GeNb2O6 (C2/c); hybrid DFT (HSE06); calculated band gap: 2.72 eV
ordered ZnI2.5Cl0.5 (Pmma); r²SCANh; formation energy: -0.68 eV per atom
ordered W0.5Mo0.5S2 (P-6m2), temperature: 300; r²SCAN+rVV10; lattice thermal conductivity in its best direction at 300 K by the Boltzmann equation in r2SCAN: 143.46 W/(m K); mean lattice thermal conductivity with one isotope of each element at 300 K by the Boltzmann equation in r2SCAN: 121.53 W/(m K); share of the heat-carrying phonons' scattering that is by four-phonon collisions at 300 K by the Boltzmann equation in r2SCAN: 3.7 %; free path beyond which half of the heat is carried at 300 K by the Boltzmann equation in r2SCAN: 263.2 nm; lattice thermal conductivity along a at 300 K by the Boltzmann equation in r2SCAN: 143.46 W/(m K); lattice thermal conductivity along b at 300 K by the Boltzmann equation in r2SCAN: 143.46 W/(m K)
AuSbS2 (P3_121); hybrid DFT (HSE06); calculated least direct gap: 1.17 eV; calculated band gap with spin-orbit coupling: 0.65 eV
Rh4AgSiP11 (Cm); a learned potential, on a structure that the potential relaxed and DFT didn't; volume by a learned potential, on a structure that it relaxed and DFT didn't: 15.18 Å³ per atom; formation energy by a learned potential, on a structure that it relaxed and DFT didn't: -0.516 eV per atom; energy above rivals by a learned potential, on a structure that it relaxed and DFT didn't: 88 meV per atom
ScMgAu2 (P4/mmm); DFT (r2SCAN); resistivity at 300 K of a square wire 8 nm wide in r2SCAN: 16.9 μΩ cm
Ti3Tl (Pm-3n); DFT (r2SCAN); bulk modulus: 112 GPa
Sc12Ti5N18 (P-1); DFT (r2SCAN); lowest plasma frequency of any direction: 2.56 eV; highest plasma frequency of any direction: 3.12 eV; plasma frequency along a: 3.06 eV; plasma frequency along b: 2.63 eV; plasma frequency along c: 2.78 eV; root-mean-square Fermi velocity: 5.08 10⁵ m/s
In6AsP5 (21-30) (P31m); r²SCAN+rVV10; surface energy: 0.75 J/m²
CsCuO (Pnma), (100) surface; r²SCAN+U; ionization potential: 2.04 eV
Be3AlTi4N7 (P3m1); DFT-PBEsol; formation energy: -1.55 eV per atom
PoTe (Cmcm); rev-vdW-DF2; density: 8.08 g/cm³; energy above competing phases: 14 meV/atom; states at Fermi level: 0.65 per eV per atom
ReRu2Al3Ge2 (001) (P4mm); DFT (r2SCAN); surface energy: 1.75 J/m²
nickel(II) sulfide (Fm-3m); DFT (r2SCAN); volume: 14.0 Å³ per atom [measured: NiS (R3m): volume = 13.96 Å³/atom (diffraction)]
Mg2CuAl3 (P6_3/mmc); DFT-PBEsol; shear modulus: 39 GPa; Young's modulus: 101 GPa
NaCl-type americium monoxide; DFT (r2SCAN); volume: 16.0 Å³ per atom